Formula	Symmetry	System	Functional	Remark	Result	lab value
C15 TaV2	Fd-3m	uniaxial [110] strain of -1%	GGA-PBEsol	-	volume 14.6 Å³ per atom	unstrained TaV2 (Fd-3m): volume = 15.29 Å³/atom (diffraction)
FrNS3	R3m	-	MS-B86bl	doubtful: it includes the strain energy of another functional's geometry	energy of formation 0.07 eV per atom	-
Al2Se3TeTl2	P3m1	-	r²SCAN	-	density 6.783 g/cm³; mean distance to the nearest neighbour 2.804 Å; lattice constant a 3.855 Å; lattice constant c 15.74 Å; mean distance from the Te site to its 3 nearest neighbours 2.750 Å	-
L12 Fe3Pt	-	+1.5% isotropic strain within the (111) plane	SCAN	-	net moment 2.33 μB per atom	unstrained Fe0.75Pt0.25 (Pm-3m): saturation moment per atom = 2.15 μB
Al2NbTi	Fm-3m	using the TiNbRu2 cell parameters	GGA-PBEsol	doubtful	density of states within about 0.2 eV of the Fermi level 0.889 states/eV per atom	-
Al2As5GaIn2	I-4m2	-	GGA-PBEsol	without LO-TO splitting	top optical phonon 364 cm⁻¹	-
wurtzite GaN	P63mc	-	B3LYP	-	theoretical band gap 3.56 eV	band gap = 3.39 eV (wurtzite, 298 K)
Au6ZnCu2	P-1	-	PET-MAD-S 1.6 (machine-learned potential)	-	volume 15.9 Å³ per atom	-